Simulation summary

Within r2SCAN, GaInB3As5 (Cm) is found to have a cell volume per atom of 18 A^3/atom.
Within vdW-DF-cx, 1T-MnSe2 (P-3m1) (+2.25% biaxial strain in the (0001) plane) is found to have a net magnetic moment μ of 1.0 Bohr magnetons per atom. When MnSe2 (P-3m1) is measured, the saturation moment per atom is 1.3 μB (monolayer, film, approximate, MBE-grown on GaSe-seeded GaAs).
NaPt2S3 (R-3m) (keeping the NaPt2Se3 lattice) was studied in PBEsol, where its lowest optical-branch frequency at the BZ center (negative for an imaginary mode) equals 43.85 1/cm.
Within r2SCAN+rVV10, AgNi2VS4 (P-42m) (under uniaxial strain of -1.2% in the [110] direction) is found to have a net magnetic moment μ of 0.2 Bohr magnetons per atom.
Within LDA, InS (R-3m) (remark: without LO-TO splitting) is found to have a highest-frequency Γ mode without LO–TO splitting of 301 1/cm. Experiment gives InS (Pnnm) a highest zone-centre phonon of 317.6 cm⁻¹ (single crystal, 300 K, Raman scattering).
Heusler Rh2CuSn (Fm-3m) was studied in mBEEF, where its mean density of states in a window of roughly ±0.2 eV centred on EF equals 0.383 states/eV per atom and its average electron speed at the Fermi level equals 5.476 10⁵ m/s.
Within PBEsol, Na4AuHCl2 (P2/m) (remark: without LO-TO splitting) is found to have a highest-frequency Γ mode without LO–TO splitting of 467 1/cm.
Within HSE06, Pb7S2Se3Te2 (R3m) is found to have a cell volume per atom of 39 A^3/atom.
Cd2Zn3SSe4 (R3m) was studied in r2SCAN+rVV10, where its directional harmonic mean hole mass ⟨1/mh*⟩⁻¹ equals 0.365 m_0.
Within MACE-MPA-0 (machine-learned potential), Cd4Zn2Al (I4/mmm) (remark: doubtful: it relaxed to a cell whose proportions differ from the given one's by over 8%) is found to have a formation energy per atom of 0.1 eV/atom.
Ag2ZnSiSSe3 (Cm) (-2.4% (100) biaxial strain) was studied in r2SCAN, where its cell volume per atom equals 23 A^3/atom.
Within PBEsol, MgZn3S2Se2 (Fmm2) (remark: without LO-TO splitting) is found to have a highest-frequency Γ mode without LO–TO splitting of 338 1/cm.